Simulation summary

## Nb2PtPd3 in Pmm2
r2SCAN results
density of states within about 0.2 eV of the Fermi level: 0.596 states/eV per atom

## Ag2Cu2InSn in I4mm, on the lattice of Pd2Cu2InSn
vdW-DF2 results
density of states within about 0.2 eV of the Fermi level: 0.381 states/eV per atom

## RhNiP in P4/nmm
HISS results
density of states within about 0.2 eV of the Fermi level: 0.082 states/eV per atom

## NbCoMo4 in Cmm2, +2.4% biaxial strain in the (001) plane, other dimensions held
SCAN results
density of states within about 0.2 eV of the Fermi level: 0.761 states/eV per atom

## TaSc2Ru3 in P4/mmm, on the lattice of TaTi2Ru3
HSE06 results
density of states within about 0.2 eV of the Fermi level: 0.225 states/eV per atom

## TiReS3Se in P3m1
r2SCAN+D3(BJ)+SOC results
density of states within about 0.2 eV of the Fermi level: 0.523 states/eV per atom
largest spin moment on one atom: 0.512 μB
largest orbital moment on one atom, in size: 0.154 μB

## Nb2MoZn in P4/mmm, -2.25% uniaxial strain along [110], other dimensions held
rSCAN results
density of states within about 0.2 eV of the Fermi level: 0.450 states/eV per atom

## WPd4 in I4/m
vdW-DF3-opt1 results
density of states within about 0.2 eV of the Fermi level: 0.755 states/eV per atom

## HfAlC2 in P4/mmm, +2.4% uniaxial strain along [001], other dimensions held
PBEsol results
density of states within about 0.2 eV of the Fermi level: 0.600 states/eV per atom
mean Fermi velocity: 4.365 10⁵ m/s
energy relative to the unstrained cell: 6.419 meV/atom
uniaxial stress, positive in tension: 7.748 GPa

## 3R-TaSe2
vdW-DF-cx results
density of states within about 0.2 eV of the Fermi level: 0.817 states/eV per atom
mean Fermi velocity: 2.643 10⁵ m/s

## Nb3TiCN3 in P4mm
PBEsol results
density of states within about 0.2 eV of the Fermi level: 0.437 states/eV per atom
shear modulus (Hill average): 178.4 GPa
Young's modulus (Hill average): 451.5 GPa
elastic constant C11: 558.1 GPa
elastic constant C12: 282.1 GPa
elastic constant C13: 126.7 GPa

## α-Ti, -1.6% uniaxial strain along [1-100]
PBEsol results
density of states within about 0.2 eV of the Fermi level: 1.138 states/eV per atom
mean Fermi velocity: 2.682 10⁵ m/s
Drude plasma energy (mean over directions): 3.939 eV
resistivity times mean free path, ρλ (mean over directions): 11.32 10⁻¹⁶ Ω m²
energy relative to the unstrained cell: 2.112 meV/atom
uniaxial stress, positive in tension: -2.233 GPa
expt.: unstrained Ti (P63/mmc): plasma energy = 2.52 eV (Drude fit by eye to infrared optical constants)